Task: estimate the MACE-MPA-0+D3(BJ) (machine-learned potential) result for Cd2ZnBeSeTe3 (#38).
Answer: formation enthalpy -0.38 eV atom⁻¹

Q: What does GAM give for TiTa4Mo (C2/m) (+1.5% uniaxial strain along [100], other dimensions held)?
A: The D(E) averaged from about 0.2 eV below to about 0.2 eV above E_F is 1.288 states/eV per atom.

Q: What does SevenNet-l3i5 (machine-learned potential) give for ordered Cd0.5Mg0.5S (#123)?
A: The average volume per atom is 19.6 Å³/atom.

Task: estimate the HSE06 result for ScCuRhSi2 (I-4m2) (remark: without LO-TO splitting).
Answer: top zone-centre optical mode 488 cm⁻¹

Task: estimate the PBEsol result for Ag3TaSSe3 (R3m).
Answer: ε_s 5.9

Q: What does r2SCAN give for Ru2MoNb3 (#123)?
A: The formation enthalpy is -0.26 eV atom⁻¹.

Task: estimate the HSE06 result for Cd4KSb3 (#123).
Answer: average volume per atom 31.5 Å³/atom

Task: estimate the PBEsol result for BaSnF4 (Amm2).
Answer: ε_s 11.1

Task: estimate the HSE06 result for Na2AgInSe2 (P-6m2).
Answer: calculated energy band gap 0.00 eV

Experimentally, unstrained SiS2 (bulk chain structure of edge-sharing tetrahedra, Ibam) has a highest zone-centre phonon of 630 cm⁻¹ (Raman).
Q: What does optPBE-vdW give for orthorhombic SiS2 (Ibam) (-1.5% uniaxial strain along [100]) (remark: without LO-TO splitting)?
A: The top zone-centre optical mode is 594 cm⁻¹.

Q: What does PET-OMAD-S (machine-learned potential) give for PtTiBa2O6 (#225) (remark: without LO-TO splitting)?
A: The top zone-centre optical mode is 730 cm⁻¹.

Task: estimate the r2SCAN result for AlLuO3 (#167).
Answer: average volume per atom 9.9 Å³/atom

Q: What does r2SCAN give for Ta2WMoP4 (P3m1)?
A: The formation enthalpy is -0.73 eV atom⁻¹.

Q: What does r2SCAN give for ordered Hg0.25Mg0.75Te (#38)?
A: The lattice parameter a is 4.607 Å, the b is 9.182 Å, the c-axis lattice parameter is 12.93 Å, the density ρ is 4.758 g/cm^3, the avg. NN distance r_NN is 2.803 Å and the d_min(Hg–first shell) is 2.845 Å.

Task: estimate the PBEsol result for cubic MoBaO3 (uniaxial strain ε = +1% along [001]).
Answer: average volume per atom 12.9 Å³/atom

Task: estimate the PBEsol result for CuRh3 (#123).
Answer: average volume per atom 13.1 Å³/atom

Q: What does rVV10 give for SnHf2S3Se3 (#156)?
A: The lowest zone-center optical phonon frequency (negative if imaginary) is 18.73 cm⁻¹.

Q: What does PBEsol give for RuNi4 (R-3m) (remark: doubtful)?
A: The net magnetization is 0.37 μB per atom.

Q: What does SevenNet-l3i5 (machine-learned potential) give for CoWGe (#186)?
A: The Hill-averaged shear modulus G_H is 54.35 GPa, the VRH-averaged elastic modulus E is 149.4 GPa, the second-order elastic constant C11 is 320.0 GPa, the second-order elastic constant C12 is 197.4 GPa, the second-order elastic constant C13 is 144.6 GPa and the second-order elastic constant C33 is 226.0 GPa.

Q: What does SevenNet-l3i5 (machine-learned potential) give for AlZnNO (#29)?
A: The lowest zone-center optical phonon frequency (negative if imaginary) is 117.1 cm⁻¹.

Task: estimate the r2SCAN+D3(BJ) result for ordered CuBS0.5Te1.5 (#5).
Answer: average electron effective mass 0.40 mₑ

Q: What does r2SCAN+rVV10 give for ScGeSbTe4 (#160)?
A: The average volume per atom is 30.1 Å³/atom.

Task: estimate the PET-OMAD-S (machine-learned potential) result for LaCaAsTe (#160).
Answer: average volume per atom 30.2 Å³/atom

Task: estimate the HSE06 result for W2CoPt (Pmm2).
Answer: D(E) averaged from about 0.2 eV below to about 0.2 eV above E_F 0.406 states/eV per atom and mean Fermi velocity ⟨v_F⟩ 6.231 10⁵ m/s